Mo2NbC (space group Cmcm), same cell size and shape as NbV2C by HSE06 (remark: without LO-TO splitting) -> top optical phonon 657 cm⁻¹
Sc3C2 (space group P-3m1), at a pressure of 10 GPa by PBEsol (remark: without LO-TO splitting) -> top optical phonon 574 cm⁻¹
Zn3MgSSe3 (space group Cm) by PBEsol (remark: without LO-TO splitting) -> top optical phonon 338 cm⁻¹
SnZn2PdBa (space group Imm2), at a pressure of 2 GPa by HSE06 (remark: without LO-TO splitting) -> top optical phonon 191 cm⁻¹
AgNaF6 (space group R-3), +1% axial strain in the [1-100] direction by PBEsol (remark: without LO-TO splitting) -> top optical phonon 623 cm⁻¹
AlBa2AsO6 (space group Fm-3m) by r2SCAN (remark: without LO-TO splitting) -> top optical phonon 670 cm⁻¹
RuCrTa2 (space group P4/mmm) by PBEsol (remark: without LO-TO splitting) -> top optical phonon 291 cm⁻¹
In2Au2MgSr (space group P-3m1) by SevenNet-0 (machine-learned potential) (remark: without LO-TO splitting) -> top optical phonon 159 cm⁻¹
cubic gallium monoarsenide, shear strain of +2.25% between the [110] and [001] directions by Tersoff (force field) (remark: without LO-TO splitting) -> top optical phonon 350 cm⁻¹ [measured: unstrained GaAs (F-43m): highest zone-centre phonon = 269.1 cm⁻¹ (polycrystal, 295 K, micro-Raman)]
Zn6Cd2S5Se3 (space group P3m1) by PBEsol (remark: without LO-TO splitting) -> top optical phonon 335 cm⁻¹
KCs3S2 (space group P-4m2) by PET-OMAD-S (machine-learned potential) (remark: without LO-TO splitting) -> top optical phonon 174 cm⁻¹
PbSn2S2Se (space group Cmc21) by HSE06 (remark: without LO-TO splitting) -> top optical phonon 232 cm⁻¹